{"compound": "B2 YZn", "method": "PBEsol", "electronic DOS in a window of about ±0.2 eV centered on the Fermi energy [states/eV per atom]": 1.142, "⟨v_F⟩ [10⁵ m/s]": 2.912, "melting point [K]": 1297, "measured": "melting point = 1378 K (differential thermal analysis)"}